As measured, MoSSe (Janus 2H-type monolayer, P3m1) has a highest zone-centre phonon of 444 cm⁻¹ (monolayer, 10 K, Raman).
Q: What does CHGNet 0.3.0+D3(BJ) (machine-learned potential) give for hexagonal MoSSe in P-6m2 (under uniaxial strain of -2.4% in the [1-100] direction) (remark: without LO-TO splitting)?
A: The highest zone-center phonon is 432 cm-1.